* TaAl (R-3m): PBEsol (remark: doubtful: it includes the strain energy of another functional's geometry) heat of formation -0.06 eV/atom [experimental value: TaAl (phase not stated): formation enthalpy -19.2 kcal/mol (298 K)]
* rock-salt ZnO (Fm-3m, cubic): PBE+D4 max. Γ phonon freq. (computed cell) 488.1 cm-1
* BaNiS₂ (P4/nmm, tetragonal): SevenNet-l3i5 (machine-learned potential) volume per atom 21.9 Å3/atom [experimental value: volume 21.82 Å³/atom (diffraction)]
* SiGe (P1, triclinic): LDA heat of formation 0.16 eV/atom
* In₃AlP₂Sb₂ (R3m, rhombohedral): PBEsol length of lattice vector a 4.303 angstrom, lattice constant c 42.61 angstrom
* NbSSe, P substitutional on Se (P_Se) in a sheet, with 14.3% phosphorus: r²SCAN (remark: doubtful: the cells may differ in a second way, such as a distortion that only some of them made, so their differences needn't come from the stated change) average DOS within approximately ±0.4 eV of the Fermi level 0.557 states/eV per atom
* RuIr₃O₈ (Cmmm, orthorhombic): RPBE average DOS within approximately ±0.4 eV of the Fermi level 0.489 states/eV per atom
* AlGa₂As₃(11-20) surface (P3m1, trigonal), 10.0 Å thick film: LDA conduction band minimum below the vacuum level 4.33 eV
* Ta₂Nb₃WC₆(100) surface (C2/m, monoclinic), 14.1 Å thick film: PBE average DOS within approximately ±0.2 eV of the Fermi level 0.379 states/eV per atom
* Ta₂O₅(010) surface (Pmmn, orthorhombic), 19.7 Å thick film: HSEsol ionisation energy 6.70 eV
* In₂GaAlP₄ (R3m, rhombohedral), neutral antisite Ga on the Al sublattice (Ga_Al), pure-element reservoirs, 32-atom supercell: r²SCAN formation energy E_f 0.49 eV
* CoNiPtSi6 (Imm2): r²SCAN (remark: doubtful: it includes the strain energy of another functional's geometry) mixing energy relative to CoNi₂Si₆ and CoPt₂Si₆ in the Immm structure 13.53 meV per atom
* NbMo₂(0001) surface (P-3m1, trigonal), 5.6 Å thick film: PBE work function Φ 3.78 eV
* AgAl(001) surface (I4₁/amd, tetragonal), 12.5 Å thick film: r²SCAN calculated E_gap 0.00 eV
* AgFeMo₂O₈ (P2, monoclinic), neutral O vacancy (V_O) (site 1 of 4), pure-element reservoirs, 24-atom supercell: PBE (remark: not the ground state) formation energy E_f 2.67 eV
* rutile IrO₂(001) surface, 4.7 Å thick film: PBEsol average nearest-neighbor distance ⟨dNN⟩ 1.905 angstrom, film thickness t from the outermost nuclear positions 3.094 angstrom, shortest interatomic distance d_min 1.880 angstrom
* In₂GaN₃ (P3m1, trigonal), neutral In vacancy (V_In) (site 3 of 4), pure-element reservoirs, 36-atom supercell: PBE (remark: doubtful) formation energy E_f 5.94 eV
* In4GaP2As3 (Cm), neutral As vacancy (site 2 of 3), 30-atom cell: PBE average outward breathing displacement of the defect's nearest neighbours -0.121 angstrom, maximum host-atom displacement 0.847 angstrom
* MgCdZn2S4 (P3m1), (11-20) surface, 5.9 Å film: r²SCAN (remark: doubtful: it includes the strain energy of another functional's geometry) surface energy σ 0.52 J/m2
* TiPtPd₂Si₄ (Pm, monoclinic), neutral antisite Si on the Pt sublattice (Si_Pt), pure-element reservoirs, 32-atom supercell: MS2 (remark: doubtful: it includes the strain energy of another functional's geometry) formation energy E_f 2.74 eV
* Ca₃SnTe₄ (Pm-3m, cubic): LDA heat of formation -1.39 eV/atom
* α-Ta₂C(10-10) surface (P-3m1, trigonal), 13.4 Å thick film: PBE (remark: doubtful: it includes the strain energy of another functional's geometry) surface energy σ 3.81 J/m2
* TiMoS₄ (P-6m2, hexagonal), Se substitutional on S (Se_S) (next to 3 Mo), 1 out of 16: r2SCAN+D3(BJ) substitutional energy 0.37 eV
* SrNi₂Ge₂(100) surface (I4/mmm, tetragonal), 6.3 Å thick film: PBEsol average DOS within approximately ±0.2 eV of the Fermi level 0.494 states/eV per atom
* NiAg3, (111) film, about 9 Å thick, with Cd for the outermost Ag: PBEsol work function Φ 4.47 eV
* SrMg₂Sb₂ (P-3m1, trigonal), Cd substitutional on Mg (Cd_Mg), 1 out of 12: PET-OMat-S (machine-learned potential) substitutional energy 0.57 eV
* Bi₂O₂Se (I4/mmm, tetragonal), P substitutional on Se (P_Se), 1 out of 5: PBEsol length of lattice vector a 3.857 angstrom, lattice constant c 12.21 angstrom, ⟨dNN⟩ (dopant site, 20-fold coordination) 3.509 angstrom, relative change in volume per atom -0.377 %
* SiGe3C4 (P-43m): PBE0 (remark: doubtful: it includes the strain energy of another functional's geometry) mixing energy relative to SiC and GeC in the F-43m structure 5.818 meV per atom
* ZrN (P6₃/mmc, hexagonal), neutral Zr vacancy (V_Zr), N-rich case, periodic cell with 36 atoms: r²SCAN formation energy E_f 0.32 eV
* NbN, thin film exposing the (11-20) face, approx. thickness 7 Å, Mo instead of the outermost Nb: PBEsol work function Φ 4.61 eV
* TiTaCN(11-20) surface (R3m, rhombohedral), 7.7 Å thick film: r²SCAN (remark: doubtful: it includes the strain energy of another functional's geometry) surface energy σ 3.20 J/m2
* stishovite (SiO₂), (001) surface, 4.0 Å thick film: r²SCAN conduction band minimum below the vacuum level 4.47 eV [experimental value: SiO2 (amorphous): electron affinity 0.9 eV (300 K, approximate)]